Computed values

| Crystal | Symmetry | System | Method | Remark | Result | expt. |
|---|---|---|---|---|---|---|
| Bi2 O1 S2 | P4/nmm, #129 | +3% biaxial strain in the (110) plane, other dimensions held | HSE06+D3 | - | theoretical direct band gap 1.270 eV; strain energy per atom 17.48 meV/atom; mean biaxial stress (tension positive) 4.009 GPa | unstrained Bi2 O1 S2 (tetragonal layered, CeOBiS2 type, P4/nmm): band gap = 0.99 eV (powder, diffuse reflectance) |
| tetragonal hafnium dioxide | - | +3.6% shear strain between [001] and [110] | PBEsol | - | theoretical direct band gap 4.763 eV | unstrained HfO2 (phase not stated): smallest direct gap = 5.9 eV |
| Br6 Cd1 Sr2 | P3̄1m, #162 | at 1.5 GPa | rev-vdW-DF2 | - | theoretical direct band gap 2.719 eV | - |
| Hf3GeO8 | I-42m | - | PBEsol | - | theoretical direct band gap 4.703 eV | - |
| In1 S4 Sb1 | I4̄, #82 | - | HLE17 | - | theoretical direct band gap 2.229 eV | - |
| La3YS6 | P3m1 | - | SCAN0 | - | theoretical direct band gap 4.077 eV | - |
| Cl4 Cs1 H2 Rb1 | I422, #97 | - | DD-RSH-CAM+SOC | - | theoretical direct band gap 8.956 eV | - |
| B3N2As | I-4m2 | at 7.5 GPa | MN15-L | - | theoretical direct band gap 1.260 eV | - |
| CdInPSe | R3m | - | B3PW91 | - | theoretical direct band gap 1.602 eV | - |
| digallium pentatelluride | I4/m, #87 | +2.4% biaxial strain in the (001) plane | MS2 | - | theoretical direct band gap 1.401 eV | Ga2Te5 (I4/m): smallest direct gap = 1.36 eV (film, optical absorption corrected for scattering) |
| kesterite AgCuZnSnSe₄ | - | - | r2SCAN+rVV10+SOC | doubtful: the gap is so narrow that the bands may be crossed or inverted | theoretical direct band gap 0.052 eV | AgCuZnSnSe4 (alloy, I-4): band gap = 1.12 eV (film) |
| H | Pa-3 | at 1 GPa | GW (G₀W₀@r2SCAN) | - | theoretical direct band gap 15.45 eV | H2 (solid, P63/mmc): optical gap = 10.9 eV (electronic excitation threshold at zero pressure) |
| chalcopyrite-type CuPN₂ | - | +0.75% uniaxial strain along [110] | HSE06 | - | theoretical direct band gap 3.689 eV | - |
| Ag2 S1 Se2 Sn1 | Cmc2₁, #36 | - | r2SCAN+D3(BJ)-ATM | - | theoretical direct band gap 0.324 eV | - |
| CuAgZnSiSTe3 | P1 | +1.6% biaxial strain in the (001) plane, other dimensions held | HSE06 | - | theoretical direct band gap 1.052 eV; strain energy per atom 4.538 meV/atom; mean biaxial stress (tension positive) 1.684 GPa | - |
| H1 N1 Ti1 | F4̄3m, #216 | on the lattice of ZrNH | B1WC | - | theoretical direct band gap 1.383 eV | - |